Calculated properties

Compound; Space group; System; Functional; Result; experiment
ZrHfN2; R-3m, no. 166; -; r2SCAN; "density 10.48 g/cm³; energy above competing phases 50 meV/atom; states at Fermi level 0.31 per eV per atom"; -
NiPr2(001) surface; C2/m, no. 12; no spin; r2SCAN; work function 2.76 eV; -
YKO2(10-17) surface; R-3m, no. 166; -; r2SCAN; surface energy 0.76 J/m²; -
Au4PdSr; P-6m2, no. 187; -; r2SCAN; "root-mean-square Fermi velocity 8.43 10⁵ m/s; plasma frequency along a 4.82 eV; plasma frequency along b 4.82 eV; plasma frequency along c 5.31 eV"; -
AlHg2CuS4; I-42m, no. 121; -; r2SCAN; "shear modulus 22 GPa; Young's modulus 59 GPa"; -
Er2TeSe; R3m, no. 160; -; r²SCAN+rVV10; "shear modulus 47 GPa; Young's modulus 118 GPa"; -
brownmillerite-type In2Sr2O5; -; -; HSE06; "calculated least direct gap 2.36 eV; density 5.75 g/cm³; energy above competing phases 28 meV/atom"; -
orthorhombic Cu3AsS4; -; -; r²SCAN+rVV10; volume 17.8 Å³ per atom; volume = 18.46 Å³/atom (diffraction)